Simulation summary

| crystal | space group | case | method | result | experiment |
|---|---|---|---|---|---|
| Ni3CoGe2Si2 | P4mm | -1.6% uniaxial strain along [001] | SevenNet-0 (machine-learned potential) | volume per atom 12.3 A^3/atom | - |
| TaTi | Cmmm | -2.4% uniaxial strain along [100] | CHGNet 0.3.0 (machine-learned potential) | E(ε) − E(0) 1.232 meV/atom; stress along the uniaxial loading direction (positive for tension) -1.044 GPa | - |
| KBe2BO3F2 | R32 | - | PET-OMat-S (machine-learned potential) | volume per atom 12.5 A^3/atom | volume = 11.78 Å³/atom (diffraction) |
| CsMgF3 | Pm-3m | - | PET-MAD-S 1.6 (machine-learned potential) | Hill-averaged shear modulus GH 42.80 GPa; VRH Young's modulus 107.6 GPa; elastic constant C11 113.9 GPa; elastic constant C12 53.64 GPa; elastic constant C44 54.17 GPa; Poisson's ratio from the Hill-averaged bulk and shear moduli 0.257 | - |